| crystal | space group | case | theory | remark | result | expt. |
|---|---|---|---|---|---|---|
| CsInMo2O8 | P-3m1 | in the unit cell of RbInMo2O8 | HSE | - | calculated band gap 5.9 eV | - |
| LaNi2Sn | R-3m | - | r²SCAN | - | resistivity from phonons at 300 K (in the basal plane) 24.27 μΩ cm; resistivity from phonons at 300 K (along c) 87.12 μΩ cm; electron-phonon coupling constant λ 0.586; electrons' mean free path at 300 K 4.249 nm | - |
| Sc2CuAl3 | Cm | - | r²SCAN | - | electron-phonon coupling constant λ 0.516; electrons' mean free path at 300 K 4.461 nm | - |
| ZrAgPdAu | Pmmm | - | GGA-PBEsol | - | volume 17 Å³/atom | - |
| Al2Se5 | C2/m | under uniaxial strain of -2% in the [010] direction | rVV10 | without LO-TO splitting | top optical phonon 430 cm-1 | - |
| PbZn4S4Te | R3m | - | optB88-vdW | - | density of states within about 0.2 eV of the Fermi level 0.142 states/eV per atom | - |
| V5Pt3 | P-4m2 | - | LAK | - | density of states within about 0.2 eV of the Fermi level 1.366 states/eV per atom | - |
| V2Cr3 | I4/mmm | - | WC | - | density of states within about 0.4 eV of the Fermi level 0.778 states/eV per atom | - |
| MoIn2SbO8 | Cmmm | - | HSE | not the ground state | volume 12 Å³/atom | - |
| Nb2MoPt | Fm-3m | - | GGA-PBEsol | - | volume 16 Å³/atom | - |
| Ta2PdRh3Al2 | I4mm | - | GGA-PBEsol | - | volume 14 Å³/atom | - |
| GaAl3P2As2 | Pmm2 | - | PET-MAD-S 1.6 (machine-learned potential) | - | mean lattice thermal conductivity at 300 K 37.51 W/(m K); mean lattice thermal conductivity at 300 K with a single isotope of each element 37.91 W/(m K) | - |
| NbTiSi | I4/mmm | on the lattice of ZrTiSi | mBEEF | - | density of states within about 0.2 eV of the Fermi level 0.677 states/eV per atom | - |
| NBrCl | P-1 | +0.8% (100) biaxial strain | HSE06+D3 | - | volume 30 Å³/atom | - |
| MgZnGa4O8 | R3m | - | PBEsol+U | - | calculated smallest direct gap 2.470 eV | MgZnGa4O8 (alloy, Fd-3m): band gap 4.75 eV (optical absorption) |
| Hg3STe2 | Cmc2_1 | - | GGA-PBEsol | - | shear modulus (Hill average) 14.03 GPa; Young's modulus (Hill average) 38.24 GPa; Poisson's ratio (Hill average) 0.363; longitudinal speed of sound in a polycrystal 2.874 km/s; transverse speed of sound in a polycrystal 1.332 km/s; elastic Debye temperature 142.0 K | - |